First-principles data

cubic RbLiNiF6 [F-43m, No. 216], temperature: 300; PET-OMAD, anharmonic (SCPH), static frequency at 300 K (on a structure that the potential relaxed and DFT didn't); static frequency of the lowest Γ-point optical phonon at 300 K from SCPH with a machine-learned potential: 95 cm⁻¹
Li3Y(BO3)2 [P21/c]; DFT (r2SCAN); calculated energy gap: 5.38 eV
monoclinic Li2ZrF6 [C2/c, No. 15]; DFT (r2SCAN); static εr: 10.7
NiNbTe2 [Pmna]; r²SCAN+rVV10; magnetic moment per atom: 0.00 μB per atom
monoclinic Cs4Te2Se3S [Pc, No. 7]; r²SCAN+rVV10; formation energy: -1.04 eV per atom
hexagonal BaCdSi [P63/mmc, No. 194]; DFT-PBEsol; phonon contribution to the resistivity at T = 300 K along the best-conducting axis: 61.34 μΩ·cm; ratio of the largest to the smallest principal resistivity: 4.33; phonon-limited electrical resistivity at 77 K from the Ziman formula: 15.87 μΩ·cm; temperature coefficient of the phonon-limited resistivity at 300 K: 0.35 % per K; Drude transport lifetime τtr at T = 300 K: 19.8 fs; DFT-PBEsol intraband plasma frequency: 1.73 eV
tetragonal Yb2PbH2 [I4/mmm, No. 139]; DFT (r2SCAN); cell volume per atom: 18.1 Å3/atom
LaGaN2 [I-42d]; hybrid DFT (HSE06); calculated energy gap: 3.05 eV
monoclinic ZnGa2P4 [P21, No. 4]; DFT (r2SCAN); formation energy: -0.40 eV per atom
zircon-type YPO4, temperature: 300, grain: 20; Boltzmann equation in r²SCAN; average κL at 300 K (BTE, r2SCAN): 17.23 W m⁻¹ K⁻¹; lowest directional κL at 300 K (r2SCAN, phonon BTE): 14.67 W m⁻¹ K⁻¹; max/min LTC anisotropy at 300 K (DFT-r2SCAN + BTE): 1.52; average phonon linewidth-to-frequency ratio at 300 K from the Boltzmann transport equation with r2SCAN: 0.9 %; ratio of coherence conductivity κc to total lattice thermal conductivity κL at 300 K (BTE with the r2SCAN functional): 2 %; κL (r2SCAN, T = 300 K, grain size 20 nm): 6.1 W m⁻¹ K⁻¹; vs experimental value: thermal conductivity 12.02 W/(m K) (polycrystal, 98% dense, 293 K, from thermal diffusivity and specific heat)
orthorhombic Li2Cd2AlP3 [Imm2, No. 44]; DFT (r2SCAN); formation energy: -0.59 eV per atom
orthorhombic KBr4Cl [Cmcm, No. 63]; r²SCAN+rVV10; cell volume per atom: 36.4 Å3/atom
orthorhombic BaBr2 [Pnma]; hybrid DFT (HSE06); calculated minimum direct band gap: 5.34 eV
monoclinic KLaPdO3 [C2/m, No. 12], temperature: 300; Boltzmann equation in PET-MAD, on a structure that the potential relaxed and DFT didn't; off-diagonal fraction κOD/κL at 300 K (phonon Boltzmann transport, MLFF): 7 %; 4ph share of the total scattering rate of heat-carrying phonons at 300 K (phonon BTE with an ML potential): 8 %; Λ50 at 300 K (phonon BTE, MLIP): 27.3 nm
triclinic NaCa4(BO3)3 [P1, No. 1]; DFT (r2SCAN); formation energy: -2.99 eV per atom
KZn(SO4)Cl [P4/n]; DFT (r2SCAN); formation energy: -1.75 eV per atom